First-principles data

1. ScInBi2O6 [R3]: GLLB-SC calculated VBM–CBM gap 5.10 eV
2. SrAgMnF₆ [C2/c]: PBE+U a 5.965 Å, b-axis length 9.909 Å, lattice parameter c 10.03 Å, lattice angle β of the conventional cell 92.60 degrees
3. Au₃In₄Sn₂ [P3̄m1], ordering with P3̄m1 symmetry, 67% of pairs unlike: PET-OMat-S (machine-learned potential) lowest ω_opt(Γ) (< 0 if imaginary) 26.65 cm⁻¹
4. Pb₃CdSe₄ [C2/m], ε_biax = +1.5% in the (100) plane: PBE0@PBE calculated VBM–CBM gap 1.76 eV
5. AlZn [P6̄m2]: DFT-PBEsol (remark: without LO-TO splitting) highest-frequency Γ mode without LO–TO splitting 243 cm⁻¹
6. CdSn₄S₅ [I4/mmm], +1.5% (001) biaxial strain, out-of-plane dimension fixed: MACE-MPA-0 (machine-learned potential) strain energy per atom 3.461 meV per atom, average in-plane stress (tensile positive) 1.379 GPa
7. MgCdZnO₃ [P3m1], uniaxial [11̄00] strain of +1.5%, laterally clamped: WC effective mass of electrons 0.18 mₑ
8. BaBiSe2Br [I4mm]: PBE+D3(BJ) lowest ω_opt(Γ) (< 0 if imaginary) 17.80 cm⁻¹
9. Ru₂NbVN₄ [Cm], ε_biax = +2.4% in the (001) plane: DFT-PBE cell volume per atom 10.3 Å³ per atom
10. RuPdNi2Ge4 [Pm]: DFT (LDA) formation energy per atom -0.38 eV/atom
11. LaLuNb₂O₈ [C2]: DFT (r2SCAN) (remark: doubtful) effective mass of electrons 1.45 mₑ
12. B2 LiPd: DFT (r2SCAN) (remark: without LO-TO splitting) highest-frequency Γ mode without LO–TO splitting 384 cm⁻¹
13. Ge₂N₂O [Cmc2₁], under uniaxial strain of -1.5% in the [001] direction: LDA+SOC effective mass of electrons 0.33 mₑ
14. WMoO₄ [P2₁/c], with the lattice vectors of WTiO₄: DFT-PBEsol DOS near EF (about ±0.4 eV) 0.458 states/eV per atom
15. NiSnO2Cl2, sheet, +1.5% uniaxial strain along a shortest lattice vector, other dimensions held: HSEsol (remark: doubtful) electron affinity (EA) 4.24 eV
16. Sb [P6₃/mmc]: DFT (LDA) DOS near EF (about ±0.4 eV) 0.644 states/eV per atom
17. TaWSe₈ [P422]: DFT (LDA) formation energy per atom -0.39 eV/atom
18. In₂AlAs₃ [I4̄m2]: LAK cell volume per atom 27.7 Å³ per atom
19. GaAlN2 [P3m1]: DFT-PBEsol lowest ω_opt(Γ) (< 0 if imaginary) 181.4 cm⁻¹, mean electronic dielectric constant ε∞ 5.129, mean long-wavelength refractive index 2.265, ne − no 0.040 [experimental value: Al0.5Ga0.5N (alloy, P63mc): electronic permittivity = 4.4 (film, in the basal plane, infrared ellipsometry)]
20. Ga₄SeS₃ [P3m1], ε_biax = +0.5% in the (0001) plane: PET-OMat-S+D3(BJ) (machine-learned potential) strain energy per atom 0.478 meV per atom, average in-plane stress (tensile positive) 0.679 GPa
21. MgAl₂ [Fd3̄m], ε_biax = -0.75% in the (001) plane: SCAN cell volume per atom 18.4 Å³ per atom
22. A15 Cr₃Si, ε_biax = -3.6% in the (111) plane: DFT-PBE cell volume per atom 11.0 Å³ per atom [experimental value: unstrained Cr3Si (Pm-3n): volume = 11.81 Å³/atom (diffraction)]
23. Hf2ZrSe4Te2 [C2/m], +4.5% biaxial strain in the (100) plane, other dimensions held: PBE+D3(BJ) strain energy per atom 24.64 meV per atom, average in-plane stress (tensile positive) 3.211 GPa
24. PbGeCSi [R3m], at 8 gigapascals: DFT-PBEsol volumetric change -7.201 %